orthorhombic CoGdSi3 (Fmm2, orthorhombic) | PET-OMat-S (machine-learned potential) | atomic volume: 15.9 Å^3/atom
zircon-type ScVO4 (I41/amd) | HSE06 | atomic volume: 11.7 Å^3/atom [experiment: volume = 11.79 Å³/atom (296 K, diffraction)]
Ta3Mo4Cr (P4/mmm) | SevenNet-0 (machine-learned potential) | atomic volume: 16.3 Å^3/atom
monoclinic Ga8Ir4FeMn (C2/m, monoclinic) | HSE06 | atomic volume: 15.2 Å^3/atom
tetragonal Pt3Co4 (I4/mmm, tetragonal) | PBEsol | atomic volume: 12.6 Å^3/atom
cubic Zr3HfO (Pm-3m, cubic) | vdW-DF3-opt1 | atomic volume: 18.2 Å^3/atom
monoclinic Fe4Si5Ge3 (C2, monoclinic) | optPBE-vdW | atomic volume: 15.8 Å^3/atom
monoclinic Ni6PtPd3 (Pm, monoclinic) | PBEsol | atomic volume: 12.3 Å^3/atom
monoclinic SnGeTe2S2 (C2, monoclinic) | r2SCAN | atomic volume: 32.7 Å^3/atom
tetragonal VPb2O4 (I4/mmm, tetragonal) | r2SCAN | atomic volume: 13.5 Å^3/atom
monoclinic Ni7Pt3 (C2/m, monoclinic) | PBEsol | atomic volume: 11.9 Å^3/atom
orthorhombic SrRbCl3 (Pnma, orthorhombic) | r2SCAN | atomic volume: 33.5 Å^3/atom
LiHfZrN3 (C2/m) | PET-OMat-S (machine-learned potential) | atomic volume: 11.8 Å^3/atom
orthorhombic BiInO4 (Cmmm, orthorhombic) | r²SCAN+D3(BJ)-ATM | atomic volume: 13.3 Å^3/atom
V2AlN (P63/mmc) | r²SCAN+D3(BJ) | atomic volume: 11.3 Å^3/atom
TiCuAu8 (C2/m) | EAM (force field) | atomic volume: 16.7 Å^3/atom